First-principles data

formula, space group, system, experiment, theory, atomic volume [A^3/atom]
CaTe, P6_3/mmc, at a pressure of 1.5 GPa, CaTe (Fm-3m) at ambient pressure: volume = 31.93 Å³/atom (diffraction), DFT-r2SCAN, 31.7